Computed values

Experiment gives AgBr (Fm-3m) a static permittivity of 13.1 (face centered cubic). With r2SCAN+D4, we obtain for rock-salt silver bromide in Fm$\bar{3}$m a static relative permittivity of 11.6.
Experiment gives RbAuCl4 (C2/c) a formation enthalpy of -614 kJ/mol, or -1.06 eV/atom (isoperibol solution calorimetry). Calculations on rubidium tetrachloroaurate in C2/c with PBEsol yield a formation energy of -0.99 eV atom⁻¹.